Simulation summary

Fe<sub>2</sub>PdO<sub>4</sub> (space group No. 141) was studied in r2SCAN+U, where its ΔE<sub>f</sub> equals -1.13 eV per atom.

Yb<sub>2</sub>ZrS<sub>4</sub> (space group No. 139) was studied in r²SCAN, where its computed bandgap energy equals 0.00 eV.

Within r²SCAN, Y<sub>3</sub>Pt<sub>4</sub>Si<sub>4</sub> (space group No. 115) is found to have a ρ of 9.38 g/cm^3, a decomposition energy ΔE<sub>d</sub> (compound minus competing phases) of 36 meV per atom, a cohesive energy E<sub>c</sub> of 6.09 eV per atom and a N(E<sub>F</sub>) of 0.64 per eV per atom.

Within r²SCAN, Th<sub>2</sub>GeO<sub>6</sub> (space group No. 15) is found to have a magnetization M of 0.00 μB/atom.

K<sub>3</sub>NaS<sub>2</sub> (space group No. 129) was studied in HSEsol, where its computed smallest direct band-gap energy E<sub>g</sub>,dir equals 3.27 eV, its ρ equals 1.88 g/cm^3 and its decomposition energy ΔE<sub>d</sub> (compound minus competing phases) equals 33 meV per atom.

CsPO<sub>3</sub> (space group No. 19) was studied in r2SCAN+rVV10, where its ρ equals 3.90 g/cm^3, its decomposition energy ΔE<sub>d</sub> (compound minus competing phases) equals -89 meV per atom and its cohesive energy E<sub>c</sub> equals 5.07 eV per atom.

Within r²SCAN, CoZrNb2S6 (space group P6322) is found to have a magnetization M of 0.14 μB/atom.

Within r²SCAN, CmNiAl<sub>2</sub> (space group No. 63) is found to have a largest atomic magnetic moment of 6.80 μB, a saturation magnetisation μ_0M_s of 1.18 T, a Fermi-level spin polarization magnitude of 35 % and an energy gain of the FM state over the most stable alternative spin configuration of 13 meV per magnetic atom.

Rb4RaAs2 (space group I212121) was studied in r2SCAN+rVV10, where its ΔE<sub>f</sub> equals -0.59 eV per atom.

Sr<sub>2</sub>CoO<sub>4</sub> (space group No. 139) was studied in GGA-PBEsol (remark: the magnetic order is undecided), where its largest atomic magnetic moment equals 1.50 μB, its saturation magnetisation μ_0M_s equals 0.27 T, its Fermi-level spin polarization magnitude equals 78 % and its energy gain of the FM state over the most stable alternative spin configuration equals 0.0 meV per magnetic atom.

When SbAsO4 (P21/m) is measured, the volume is 14.65 Å³/atom (diffraction). Within r2SCAN+D3, SbAsO<sub>4</sub> (space group No. 11) is found to have a volume of 14.7 Å^3/atom.

Within r²SCAN, NaCaHoH<sub>6</sub> (space group No. 174) is found to have a ρ of 3.88 g/cm^3 and a decomposition energy ΔE<sub>d</sub> (compound minus competing phases) of -17 meV per atom.